Calculated properties

Compound & Space group & Case & Theory & Result & observed \\
\hline
CdZnSSe & Pmn21 & (100) surface, 8.1 Å film & DFT-HSE06 & calculated energy band gap 2.9 eV & Cd0.5Zn0.5S0.5Se0.5 (wurtzite, P63mc): band gap 2.43 eV (film, 300 K, optical transmission) \\
Ti3MoCu2 & P4/mmm & (110) surface, 4.4 Å film & r2SCAN+SOC & density of states N(E) averaged over approximately EF ± 0.2 eV 0.947 states/eV per atom & - \\
Y2Ni2Se & R-3m & - & PET-OMat-S (machine-learned potential) & compression modulus 80 GPa & - \\
CdAs₂ (cadmium diarsenide) & I4₁22 & - & DFT (LDA) & calculated gap between the highest occupied and lowest unoccupied levels 0.080 eV & - \\